{"compound": "Ca5Se4Te", "space_group": "I4/m", "system": "-3% biaxial strain in the (001) plane, other dimensions held", "method": "M06", "calculated smallest direct gap [eV]": 4.090}
{"compound": "AgAlS2", "space_group": "Pna21", "method": "DD-RSH-CAM", "calculated band gap [eV]": 4.0, "measured": "AgAlS2 (chalcopyrite, I-42d): band gap = 3.13 eV"}
{"compound": "Sr₄Ti₃O₁₀", "space_group": "I4/mmm, #139", "system": "+1.6% biaxial strain in (110), no Poisson relaxation", "method": "PBEsol", "lowest optical phonon at the zone centre (negative if imaginary) [cm⁻¹]": -97.21, "mean electronic relative permittivity": 5.670, "long-wavelength refractive index (mean over directions)": 2.381, "measured": "unstrained Sr4Ti3O10 (I4/mmm): electronic permittivity = 4.7 (powder, infrared reflectivity fit)"}
{"compound": "Zn2AlNO2", "space_group": "Cmc21", "method": "PBEsol", "static dielectric constant": 9}
{"compound": "Ag₂HgSnS₂Se₂", "space_group": "Fmm2, #42", "system": "(001) in-plane biaxial strain of +2.4%", "method": "PET-OMAD-S (machine-learned potential)", "lowest optical phonon at the zone centre (negative if imaginary) [cm⁻¹]": 24.39}
{"compound": "GaBAs₂", "space_group": "R3m, #160", "method": "LDA", "calculated band gap [eV]": 0.3}
{"compound": "Ba₂ZrMnO₆", "space_group": "Fm3̄m, #225", "method": "PBEsol", "remark": "not the ground state", "largest spin moment on one atom [μB]": 2.479}
{"compound": "YNbO₄", "space_group": "C2/m, #12", "method": "r2SCAN+rVV10", "calculated band gap [eV]": 3.8, "measured": "YNbO4 (C2/c): band gap = 4.1 eV (powder, absorption edge and luminescence excitation)"}